Cs2Mg2PBi (P4mm) by PBEsol => volume 32.5 Å3/atom
orthorhombic HfTi₂O (Cmmm) by PBEsol (remark: without LO-TO splitting) => highest optical phonon frequency at Γ 553 cm⁻¹
monoclinic K₂CaSnGeS₄ (Cm) by PBEsol => E_f -1.10 eV per atom
hexagonal Y₃AuAl₃Ge₂ (P6̄2m) by HSE03 => theoretical band-gap energy 0.00 eV
orthorhombic LuFBr₂ (Immm) by r2SCAN+rVV10 => volume 27.0 Å3/atom
orthorhombic Nb₂Ir₃ (Immm) by MACE-MPA-0 (machine-learned potential) => lowest Γ-point phonon frequency excluding acoustic modes (imaginary reported as negative) 68.17 cm⁻¹
monoclinic Sc₆SbAs₂Se₃ (C2/m) by HSE06 => compression modulus 88 GPa
PdB (P4/nmm) by r²SCAN => volume 11.1 Å3/atom
tetragonal CdZnGe₂Sb₄ (I4̄) by PBEsol => lowest Γ-point phonon frequency excluding acoustic modes (imaginary reported as negative) 38.68 cm⁻¹
hcp Ag (P63/mmc), +6.75% shear strain between [0001] and [11-20] by HSE12s (remark: without LO-TO splitting) => highest optical phonon frequency at Γ 163 cm⁻¹
orthorhombic GeHf₃C₃Sn (Amm2) by r²SCAN => lowest Γ-point phonon frequency excluding acoustic modes (imaginary reported as negative) 44.97 cm⁻¹
LaBiGa2O6 (R3) by SevenNet-l3i5 (machine-learned potential) => G_Hill 62.38 GPa, Hill Young's modulus E_H 160.9 GPa, single-crystal elastic constant C11 249.1 GPa, single-crystal elastic constant C12 119.7 GPa, single-crystal elastic constant C13 64.55 GPa, single-crystal elastic constant C33 183.3 GPa
hexagonal VNb₅N₆ (P6̄2m) by r2SCAN+D3(BJ) => E_f -1.35 eV per atom
hexagonal MoVTe₄ (P6̄m2), uniaxial strain ε = -1.5% along [11̄00] by r2SCAN+rVV10 => ⟨ε_⊥⟩ 0.355 %
rhombohedral zirconium diselenide (R3̄m) by vdW-DF3-opt1 => lowest Γ-point phonon frequency excluding acoustic modes (imaginary reported as negative) 105.6 cm⁻¹
BaCaHgF6 (Imm2) by SevenNet-l3i5 (machine-learned potential) => G_Hill 17.18 GPa, Hill Young's modulus E_H 48.13 GPa, ν (Hill average) 0.401, polycrystalline P-wave velocity 4.331 km s⁻¹, polycrystalline transverse sound velocity 1.762 km s⁻¹, Θ_D (elastic) 233.8 K
RbZnAs (P-6m2) by PBEsol => volume 27.7 Å3/atom
orthorhombic NiZnAl (Imma) by PBEsol => Θ_D (elastic) 453.7 K
monoclinic LaAuS₂ (P2₁/m), uniaxial strain ε = +2.4% along [100] by PBEsol => lattice constant a 4.552 Å, b 5.552 Å, unit-cell parameter c 9.941 Å, density 5.418 g/cm3, ⟨d_NN⟩ 2.581 Å, shortest center-to-vertex distance in the La coordination polyhedron 2.857 Å
γ-H4NBr (P4/nmm) by r2SCAN+D3(BJ) => volume 10.8 Å3/atom [measured: volume = 11.70 Å³/atom (diffraction)]
LiMgH3 (R3c), +1.5% shear strain between [11-20] and [1-100] by HSE06+BSE => n_BSE(589 nm) 2.219
tetragonal KCoO₂ (P4/nmm), under biaxial strain of +2% in the (001) plane by HSE06 (remark: not the ground state) => lattice constant a 3.882 Å, unit-cell parameter c 7.876 Å, density 3.639 g/cm3, ⟨d_NN⟩ 2.065 Å, shortest center-to-vertex distance in the O coordination polyhedron 1.717 Å, distance from O to its farthest first-shell neighbor 2.068 Å [measured: unstrained KCoO2 (P4/nmm): a = 3.811, c = 7.908 Å (diffraction); unstrained KCoO2 (tetragonal, P4/nmm): density = 3.65 g/cm³ (powder, directly measured, not X-ray density)]
tetragonal CuLa₂N₂ (I4/mmm) by r²SCAN => bulk resistivity × MFP, c direction 23.84 10⁻¹⁶ Ω m²
triclinic NiNbVO₆ (P1) by HSE06 => E_f -2.29 eV per atom